Simulation summary

[hybrid DFT (HSE06)] Ga2Ta3Zr (space group Fmm2): computed band gap Eg = 0.0 eV
[hybrid DFT (HSE06)] Ta2BaO6 (space group P-31m): a-axis lattice constant = 5.345 Å, c = 5.700 Å, density = 7.007 g/cc, mean NN distance = 2.067 Å [experimental value: Ta2BaO6 (hexagonal, P6/mmm): density 7.65 g/cm³ (experimental density)]
[DFT (r2SCAN)] Ga2Al5P4As3 (space group R3m): lowest zone-center optical phonon frequency (negative if imaginary) = 46.32 cm-1, average lattice thermal conductivity at 300 K = 36.68 W m-1 K-1, phonon thermal conductivity κph in the plane normal to c at 300 K = 44.52 W m-1 K-1, phonon thermal conductivity along the c-axis at 300 K = 21.02 W m-1 K-1, average lattice thermal conductivity of the isotopically pure crystal at 300 K = 37.14 W m-1 K-1
[DFT (PBEsol)] SnIn2BeAs2P2 (space group C2), at 2 GPa (remark: without LO-TO splitting): highest optical phonon frequency at Γ = 571 cm-1
[PET-OMat-S (machine-learned potential)] Co3YB2 (space group P6/mmm), at 20 GPa: V/N = 10 Å³/atom [experimental value: Co3YB2 (P6/mmm) at ambient pressure: volume 11.11 Å³/atom (diffraction)]
[r2SCAN+rVV10] CuRuZrSc (space group P4mm): bulk resistivity × MFP, c direction = 9.224 10⁻¹⁶ Ω m²
[hybrid DFT (HSE06)] Bi2O2Se (space group I4/mmm): a-axis lattice constant = 3.876 Å, c = 12.24 Å, density = 9.552 g/cc, mean NN distance = 2.503 Å, minimum first-shell coordination distance d_min of O = 2.308 Å, longest O–neighbour distance in the first coordination sphere = 2.308 Å [experimental value: a = 3.88, c = 12.16 Å (tetragonal layered)]
[DFT (PBEsol)] Ni7Li (space group Fm-3m): lowest zone-center optical phonon frequency (negative if imaginary) = 143.4 cm-1
[DFT (PBEsol)] Hf2Sc2O7 (space group Fd-3m): formation energy from the elements = -3.4 eV atom⁻¹
[WC] Sr2ZnCuAs2 (space group P-6m2): DOS within ~0.2 eV of EF = 0.492 states/eV per atom
[DFT (PBEsol)] LuLiSTe (space group P3m1): hole eff. mass (directional harmonic avg.) = 0.321 m0, G_VRH = 14.34 GPa, E_VRH = 38.73 GPa, C11 = 85.25 GPa, C12 = 28.76 GPa
[DFT (PBEsol)] MgZnSe2 (space group R3m) (remark: without LO-TO splitting): highest optical phonon frequency at Γ = 294 cm-1
[HSE12] ordered SnS0.2Te0.8 (space group C2/m): computed band gap Eg = 0.2 eV
[N12] Mo5As2P3 (space group P-6m2), on the lattice of Ta5As2P3: DOS within ~0.2 eV of EF = 0.497 states/eV per atom
[DFT (PBEsol)] Mg3ZnSe4 (space group P-43m) (remark: without LO-TO splitting): highest optical phonon frequency at Γ = 305 cm-1
[PET-MAD-S 1.6 (machine-learned potential)] RuGe2 (space group C2/m), -0.5% uniaxial strain along [100]: E_strain = 0.286 meV atom⁻¹, σ (uniaxial, tension positive) = -1.196 GPa
[DFT (r2SCAN)] Ga4AlP3Sb2 (space group R3m): formation energy from the elements = -0.4 eV atom⁻¹
[SOGGA] Mg2SrAsP (space group P3m1), 1 + 1 superlattice: εs = 15
[r2SCAN+SOC] WB2 (space group Pmmn): DOS within ~0.2 eV of EF = 0.140 states/eV per atom
[DFT-LDA] Mo2InGaO6 (space group Pm) (remark: doubtful): spin polarization ratio near the Fermi energy = 10.85 %
[rVV10] Sn3S2Se4 (space group P-3m1), +4.5% biaxial strain in the (0001) plane, other dimensions held: lowest zone-center optical phonon frequency (negative if imaginary) = 16.37 cm-1
[DFT-LDA] CeTeH (space group P63/mmc): net magnetic moment μ = 0.3 μB per atom
[PET-OMat-S (machine-learned potential)] AlGa2BAs4 (space group P3m1): G_VRH = 43.08 GPa, E_VRH = 107.5 GPa, C11 = 125.4 GPa, C12 = 44.28 GPa, C13 = 32.99 GPa, C33 = 169.8 GPa
[DFT (PBEsol)] NbSc4Te4 (space group C2/m), on the lattice of Sc4SbTe4: lowest zone-center optical phonon frequency (negative if imaginary) = 40.28 cm-1